DFT-PBEsol gives Cs2SnGeI6 (space group R3m) (uniaxially strained by -1% along [11-20]) a mean lateral strain ε_lat of 0.338 %.

DFT-r2SCAN gives La4InGa3O12 (space group P-1) an atomic volume of 12.5 A^3/atom.

DFT-r2SCAN gives CaTi2O4-type iron(II,III) oxide (pressurized to 5 GPa) (remark: not the ground state) an atomic volume of 9.6 A^3/atom. Experiment gives Fe3O4 (Fd-3m) at ambient pressure a volume of 10.56 Å³/atom (diffraction).

r²SCAN+rVV10 predicts that NbSnSSe3 (space group Cm) has a mean distance d_avg of the 6 nearest atoms from the Nb site of 2.595 angstrom.

DFT-r2SCAN predicts that NaInGa4Se8 (space group P-42m) has a conduction-band effective mass of 0.19 mₑ.

DD-RSH-CAM+SOC predicts that MgCd2Te3 (space group C222) (C222 order with 13% unlike pairs) has a calculated band gap of 1.53 eV.

DFT-r2SCAN gives Ca2CuF8 (space group C2/m) a net magnetization of 0.09 μB/atom.

MACE-MPA-0 (machine-learned potential) predicts that CuMnPO5 (space group P-1) has a lowest q = 0 optical phonon frequency ν_opt (minus sign if imaginary) of 79.84 cm⁻¹.

EV93 predicts that HgIn4P4Se (space group R3m) has a calculated band gap of 0.80 eV.

DFT-PBEsol predicts that ZnIn2Se4 (space group P-42m) has a c13 of 30.70 GPa, a c33 of 54.06 GPa, a c44 of 29.36 GPa, a Voigt-Reuss-Hill Poisson ratio ν_VRH of 0.275, a longitudinal sound speed in the polycrystalline material of 3.469 km/s and a transverse sound velocity vt of the polycrystalline aggregate of 1.932 km/s.

rVV10 gives FePt2Ni (space group Pmmm) an orbital part of the moment on the most strongly magnetic element of 0.077 Bohr magnetons.

DFT-HSE06 gives CsKNa2Mg4P4 (space group I4mm) an atomic volume of 25.6 A^3/atom.

MVS gives BaPbAu2As2 (space group P-3m1) (+1.6% biaxial strain parallel to (11-20)) an average DOS within approximately ±0.2 eV of the Fermi level of 0.142 states/eV per atom.

GW (G0W0@HSE06) gives In2Hf2O7 (space group C2/m) a calculated band gap of 4.77 eV.

mBEEF predicts that Au2CuGa (space group P4/mmm) (on the lattice of Pt2CuGa) has an average DOS within approximately ±0.2 eV of the Fermi level of 0.273 states/eV per atom and a ⟨vF⟩ of 11.29 10⁵ m/s.

DFT-PBEsol gives LiC2Se2 (space group C2/m) a lowest q = 0 optical phonon frequency ν_opt (minus sign if imaginary) of 27.10 cm⁻¹.

GFN1-xTB (tight binding) predicts that SnSi8C (space group R3m) has an atomic volume of 20.5 A^3/atom.

r²SCANh predicts that Ga2Se2Te (space group I4_1md) (-0.75% biaxial strain parallel to (001)) has a calculated band gap of 2.65 eV.

DFT-r2SCAN predicts that HfMoWN3 (space group Imm2) (pressurized to 7.5 GPa) has an atomic volume of 10.9 A^3/atom.

r²SCAN0 gives Sc3IrO6 (space group R-3) (+1% biaxial strain parallel to (0001)) a calculated band gap of 4.93 eV.

PBEsol+SOC predicts that CrInAl2 (space group I4/mmm) has a net magnetization of 0.00 μB/atom.

DFT-HSE06 predicts that ZrSe (space group P-62m) (remark: doubtful: it includes the strain energy of another functional's geometry) has an E_f of -1.19 eV per atom.

DFT-PBEsol gives Pb3SeTe2 (space group Cmmm) (pressurized to 4 GPa) an average DOS within approximately ±0.2 eV of the Fermi level of 0.555 states/eV per atom.

DFT-r2SCAN gives In3Ga4SbAs6 (space group Cm) (-1% biaxial strain parallel to (001)) a cell parameter a of 18.15 angstrom, a b lattice parameter of 4.135 angstrom, a length of lattice vector c of 10.25 angstrom, a ρ_calc of 5.543 g/cm^3, a mean nearest-neighbor separation of 2.506 angstrom and a min. Ga–1NN distance of 2.450 angstrom.

DFT-HSE06 gives KAg3S2 (space group R-3m) (remark: doubtful) a calculated band gap of 0.62 eV.

HSE06+D3 gives TiW2O8 (space group P-3m1) a calculated lowest direct band-gap energy E_dir of 4.086 eV and a hole effective mass (harmonic mean over directions) of 3.399 mₑ.

DFT-r2SCAN gives Ti2Ag5 (space group I4/mmm) (+0.75% uniaxial strain along [100]) a calculated band gap of 0.00 eV.

DFT-HSE06 predicts that AuCuBrI (space group P3m1) has an atomic volume of 28.8 A^3/atom.

PET-OMat-S (machine-learned potential) gives Cs3FeO4 (space group I4/mmm) a lowest q = 0 optical phonon frequency ν_opt (minus sign if imaginary) of -58.98 cm⁻¹.

SG4 gives Ta3B2 (space group P4/mbm) (-4.5% biaxial strain parallel to (110)) an average DOS within approximately ±0.2 eV of the Fermi level of 0.277 states/eV per atom, a strain energy Es of 97.57 meV/atom and a mean in-plane stress (negative in compression) of -29.80 GPa.

vdW-DF-C09 predicts that Sc6PSb5 (space group C2/m) has an average DOS within approximately ±0.4 eV of the Fermi level of 0.221 states/eV per atom.

r²SCAN+D3(BJ) gives BiInS3 (space group R3m) (lattice parameters set to BiInSe3 values) a conduction-band effective mass of 0.29 mₑ.